At the DFT-LDA level, copper oxide (CuO) (P6₃mc) shows an average volume per atom of 10.5 Å3/atom. In the lab, CuO (C2/c) shows a volume of 9.85 Å³/atom (diffraction).
According to DFT-LDA, HfNi₁₂Ga₃ intermetallic (P4/mmm) (+2% biaxial strain in the (001) plane) (remark: doubtful) has a mean density of states in a window of roughly ±0.4 eV centred on EF of 0.763 states/eV per atom.
According to PBE+D3(BJ), ordered ReS₁.₅Te₀.₅ (Imm2) has a ΔEf of -0.28 eV atom⁻¹.
According to DFT (PBEsol), YFe2 (P63/mmc) (spins ferromagnetic) has a ΔEf of -0.07 eV atom⁻¹.